## antifluorite K2S
GW (G0W0@PBE) results
calculated energy gap: 4.2 eV

## ScAlAs2 (P-4m2)
HSE06 results
calculated energy gap: 1.6 eV

## GaAlBAs3 (P3m1)
GW (G0W0@PBE) results
calculated energy gap: 0.9 eV

## Sc2AlIn5 (I4/mmm)
PBE results
calculated energy gap: 0.0 eV

## cubic BaSnO3 (Pm-3m), under an applied pressure of 10 GPa
HSE06@PBE results
calculated energy gap: 3.4 eV
lab value: BaSnO3 (cubic perovskite, Pm-3m) at ambient pressure: band gap 2.95 eV (single crystal, optical transmission)

## face-centered cubic Al, +2% strain along [001], no Poisson relaxation
PBEsol results
calculated energy gap: 0.0 eV
lab value: unstrained Al (Fm-3m): band gap 0 eV (a metal, no gap)

## GaInN2 (P3m1)
rSCAN results
calculated energy gap: 0.6 eV
lab value: In0.5Ga0.5N (alloy, wurtzite, P63mc): band gap 1.75 eV (film, 295 K, optical absorption)

## InAl2N3 (P3m1), keeping the GaAl2N3 lattice
PBEsol results
calculated energy gap: 1.5 eV

## Mo3Al (Immm)
LAK results
calculated energy gap: 0.0 eV
lab value: Mo3Al (Pm-3n): band gap 0 eV (a metal, no gap)

## B4 ZnO
HSE06@PBE results
calculated energy gap: 2.6 eV
lab value: band gap 3.37 eV (300 K)

## AlNbC2 (P-6m2)
r2SCAN results
calculated energy gap: 0.0 eV

## CdCl2-type CdBr2 (R-3m), +4.5% uniaxial strain along [11-20]
HSE06@PBE results
calculated energy gap: 3.7 eV
lab value: unstrained CdBr2 (R-3m): band gap 4.5 eV

## SiC (P3m1), under an applied pressure of 5 GPa
PBEsol results
calculated energy gap: 1.6 eV
lab value: SiC (6H) at ambient pressure: band gap 3.02 eV (at low temperature)

## layered LiRhO2 (R-3m)
HSE06@PBE results
calculated energy gap: 3.3 eV

## MgO (Fm-3m)
B3LYP results
calculated energy gap: 6.9 eV
lab value: band gap 7.8 eV (magnesia)

## rock-salt CaSe
mBJ results
calculated energy gap: 2.8 eV
lab value: band gap 3.85 eV (NaCl type, single crystal, 2 K, indirect, X conduction band to Gamma valence band)

## BaSr3O4 (Pm-3m)
HSE06 results
calculated energy gap: 3.9 eV

## YAsO4 (I41/amd), keeping the YPO4 lattice
PBE results
calculated energy gap: 4.3 eV

## GaAl3N4 (I-42m)
HSE06@PBE results
calculated energy gap: 4.7 eV
lab value: GaAl3N4 (alloy, P63mc): band gap 5.2 eV (film, doped, 295 K, photoluminescence)

## cubic BAs, (111) biaxial strain, ε∥ = +1.6%, ε⊥ = 0
PBEsol results
calculated energy gap: 1.0 eV
lab value: unstrained BAs (cubic (zinc blende), F-43m): band gap 1.82 eV (single crystal, 300 K, UV-visible absorption)

## TiHfCAs (P4/mmm)
LDA results
calculated energy gap: 0.0 eV

## zinc-blende CdTe (F-43m), (001) biaxial strain, ε = -1.5%
PBEsol results
calculated energy gap: 0.7 eV
lab value: unstrained CdTe (F-43m): band gap 1.44 eV (298 K)

## CsBr2F (P4/mmm), +1% biaxial strain in the (001) plane
AM05 results
calculated energy gap: 1.6 eV

## Li8TeO3 (Pm-3m)
PBEsol results
calculated energy gap: 1.6 eV

## O3-NaScO2 (R-3m), (0001) biaxial strain, ε = +2%
GW (G0W0@PBE) results
calculated energy gap: 6.5 eV

## SnSi5 (I-4m2), (001) biaxial strain, ε = -1.5%
LDA results
remark: doubtful: the gap is so narrow that the bands may be crossed or inverted
calculated energy gap: 0.1 eV

## fcc Ag, (001) biaxial strain, ε = -2%
WC results
calculated energy gap: 0.0 eV
lab value: unstrained Ag (Fm-3m): band gap 0 eV (a metal, no gap)

## Mg5Al3 (Amm2)
PBEsol results
calculated energy gap: 0.0 eV

## GaAl2N3 (P3m1), (0001) biaxial strain, ε = -2%
GW (G0W0@PBE) results
calculated energy gap: 4.1 eV
lab value: GaAl2N3 (alloy, P63mc): band gap 4.87 eV (film, optical transmittance and reflectance)

## Zn2SSe (P-4m2), (001) biaxial strain, ε = +1.5%
PBE0@PBE results
calculated energy gap: 3.4 eV

## TiPtSi (F-43m)
GW (G0W0@PBE) results
calculated energy gap: 1.3 eV

## rock-salt BaTe, +1.5% strain along [001], no Poisson relaxation
r2SCAN results
calculated energy gap: 2.0 eV